DFT results

Task: estimate the Stillinger-Weber (force field) result for Hg2Zn2SeTe3 (R3m) (remark: without LO-TO splitting).
Answer: highest-frequency Γ mode without LO–TO splitting 273 cm⁻¹

Task: estimate the DFT-PBEsol result for LiCaGaAs2 (P3m1) (-3.6% biaxial strain in the (0001) plane, other dimensions held) (remark: without LO-TO splitting).
Answer: highest-frequency Γ mode without LO–TO splitting 427 cm⁻¹

Task: estimate the rigid-ion Morse (force field) result for cuprite Cu2O (+1.2% biaxial strain in the (111) plane) (remark: without LO-TO splitting).
Answer: highest-frequency Γ mode without LO–TO splitting 690 cm⁻¹
In experiments on unstrained Cu2O (cuprite, Pn-3m), the highest zone-centre phonon is 605 cm⁻¹ (single crystal, infrared reflectance with Kramers-Kronig transformation).

Task: estimate the PET-MAD-S 1.6 (machine-learned potential) result for K2TaNbO6 (Pm) (-2.25% biaxial strain in the (001) plane) (remark: without LO-TO splitting).
Answer: highest-frequency Γ mode without LO–TO splitting 813 cm⁻¹

Q: What does MACE-MPA-0 (machine-learned potential) give for CdNiO2 (R-3m) (remark: without LO-TO splitting)?
A: The highest-frequency Γ mode without LO–TO splitting is 501 cm⁻¹.

Task: estimate the r2SCAN+rVV10 result for tetragonal Bi2Pd (+2.4% biaxial strain in the (001) plane) (remark: without LO-TO splitting).
Answer: highest-frequency Γ mode without LO–TO splitting 96 cm⁻¹

Q: What does DFT-PBE give for CdZnTe2 (P3m1) (-0.8% biaxial strain in the (0001) plane) (remark: without LO-TO splitting)?
A: The highest-frequency Γ mode without LO–TO splitting is 164 cm⁻¹.

Q: What does DFT-r2SCAN give for rock-salt RbF (Fm-3m) (remark: without LO-TO splitting)?
A: The highest-frequency Γ mode without LO–TO splitting is 157 cm⁻¹.
In the lab, it shows a highest zone-centre phonon of 156 cm⁻¹ (far-infrared reflection).

Task: estimate the r2SCAN+D3(BJ)-ATM result for Li3LaBi2 (P-3m1) (remark: without LO-TO splitting).
Answer: highest-frequency Γ mode without LO–TO splitting 357 cm⁻¹

Task: estimate the DFT-PBEsol result for a sheet of PtTe2 (remark: without LO-TO splitting).
Answer: highest-frequency Γ mode without LO–TO splitting 182 cm⁻¹

Q: What does PET-OMAD-S (machine-learned potential) give for SrB6 (Pm-3m) (-2.4% uniaxial strain along [110], other dimensions held) (remark: without LO-TO splitting)?
A: The highest-frequency Γ mode without LO–TO splitting is 1231 cm⁻¹.

Q: What does PET-OMAD-S (machine-learned potential) give for TiW (Cmmm) (remark: without LO-TO splitting)?
A: The highest-frequency Γ mode without LO–TO splitting is 235 cm⁻¹.